First-principles data

ordered TaW0.25Mo0.75 (Fmmm) / DFT (PBEsol) / volume 16 Å³/atom
Mn9Cd3CN2 (P-3m1) / DFT (PBEsol) / volume 11 Å³/atom
C8H8OSe2 (P-1), at 1 GPa / HSE06+D3 / volume 10 Å³/atom
TiSi3VC5 (P3m1) / GAM / volume 11 Å³/atom
V2Nb2Si3 (C2/m) / hybrid DFT (HSE06) / volume 14 Å³/atom
AgBC4P4 (P-43m) / DFT (r2SCAN) / volume 27 Å³/atom
Ag3Cu2Pd2 (Cm), (010)-plane biaxial strain: +3% / EAM (force field) / volume 15 Å³/atom
Ni3In4Sn (P4mm) / DFT (r2SCAN) / volume 18 Å³/atom
ordered Sr0.25Ca0.75Po (Pm-3m) / DFT (r2SCAN) / volume 36 Å³/atom
C26H26Cl2N2S3 (P-1) / PET-MAD-S 1.6+D3(BJ) (machine-learned potential) / volume 11 Å³/atom
Rb4Te3Se (Pm) / PET-OMat-S (machine-learned potential) / volume 41 Å³/atom
Nb5Se4 (I4/m) / r²SCAN+D3(BJ) / volume 19 Å³/atom
HfRu4Zn2Ge (P4/mmm) / hybrid DFT (HSE06) / volume 14 Å³/atom
cubic SnSrO3 (Pm-3m) / DFT (r2SCAN) / volume 13 Å³/atom [lab value: SnSrO3 (Pnma): volume = 13.07 Å³/atom (diffraction)]
NbTi2Hf2N5 (R-3m), (0001)-plane biaxial strain: -1.2% / hybrid DFT (HSE06) / volume 10 Å³/atom
In3Rh4Sc (R-3m) / DFT (r2SCAN) / volume 16 Å³/atom